Within HSE06 hybrid DFT, beta-VTeO4 (No. 14) is found to have a calculated Eg of 3.50 eV.

Within HSE06 hybrid DFT, Li7NbO6 (No. 146) is found to have a calculated Eg of 5.47 eV.

Within HSE06 hybrid DFT, NaPdF3 (P-1) is found to have a calculated Eg of 2.65 eV.

Within HSE06 hybrid DFT, SrMg5O6 (No. 12) is found to have a calculated Eg of 5.65 eV.

Within HSE06 hybrid DFT, YV3O9 (No. 11) is found to have a calculated Eg of 4.28 eV.

Sr3ErRhO6 (No. 167) was studied in HSE06 hybrid DFT (remark: 4f levels left out), where its calculated Eg equals 4.12 eV.

Within HSE06 hybrid DFT, Ba2PaO4 (Pbam) is found to have a calculated Eg of 0.34 eV.

ScInO3 (No. 148) was studied in G0W0 with spin-orbit coupling, where its calculated Eg equals 5.27 eV.

Within HSE06 hybrid DFT, Sr4SiAs4 (No. 218) is found to have a calculated Eg of 1.73 eV.

Within HSE06 hybrid DFT, ordered Mg0.4Hg0.2Zn0.4Se (No. 119) is found to have a calculated Eg of 2.04 eV.

BaPt (No. 194) was studied in r²SCAN+rVV10, where its calculated Eg equals 0.00 eV.

Within HSE06 hybrid DFT, Ba3Al2P4 (No. 15) is found to have a calculated Eg of 1.79 eV.

Within HSE06 hybrid DFT, BiSb3S6 (No. 11) is found to have a calculated Eg of 1.40 eV.

Within HSE06 hybrid DFT, Ag2HgGeSe4 (No. 31) is found to have a calculated Eg of 0.59 eV.

Within r²SCAN0, Ba3TiO5 (No. 140) is found to have a calculated Eg of 5.19 eV.

Within r²SCAN+D4, AlS (No. 160) is found to have a calculated Eg of 1.82 eV.

CaAlTaO5 (C2/c) was studied in HSE06 hybrid DFT, where its calculated Eg equals 5.61 eV.

Within r2SCAN meta-GGA, HfZr2N (No. 20) is found to have a calculated Eg of 0.00 eV.

Within DD-RSH-CAM with spin-orbit coupling, SrInAlTe4 (No. 125) is found to have a calculated Eg of 1.62 eV.

Within r²SCAN+rVV10, BaMgSb2 (I4/mmm) is found to have a calculated Eg of 0.00 eV.

Within HSE06 hybrid DFT, beta-HfB2O5 is found to have a calculated Eg of 6.27 eV.

KV3O7 (No. 59) was studied in HSE06 hybrid DFT, where its calculated Eg equals 1.56 eV.

Within DD-RSH-CAM with spin-orbit coupling, Mg4Te3Se (P-4m2) is found to have a calculated Eg of 3.44 eV.

ordered AgAlTe0.5Se1.5 (No. 5) was studied in r²SCAN+rVV10, where its calculated Eg equals 1.68 eV.

B-type Sc2O3 (No. 12) was studied in an optimally tuned hybrid, where its calculated Eg equals 5.83 eV. Experiment gives Sc2O3 (Ia-3) a band gap of 6.3 eV.

BaSn2P2 (No. 166) was studied in HSE06 hybrid DFT, where its calculated Eg equals 0.21 eV.

Zn4SeS3 (Pmn21) was studied in HSE06 hybrid DFT, where its calculated Eg equals 3.21 eV.

ordered CdSnSb1.5P0.5 (No. 5) was studied in HSE06 hybrid DFT, where its calculated Eg equals 0.34 eV.

Within G0W0 with spin-orbit coupling, RbSn3As3 (No. 62) is found to have a calculated Eg of 1.11 eV.

ordered Mg0.5Zn0.5S (No. 115) was studied in HSE06 hybrid DFT, where its calculated Eg equals 3.76 eV.

CdIn4Sb4S (R3m) was studied in HSE06+D3, where its calculated Eg equals 0.42 eV.

Within r²SCAN0, Ag7Hf6F31 (R-3) is found to have a calculated Eg of 5.94 eV.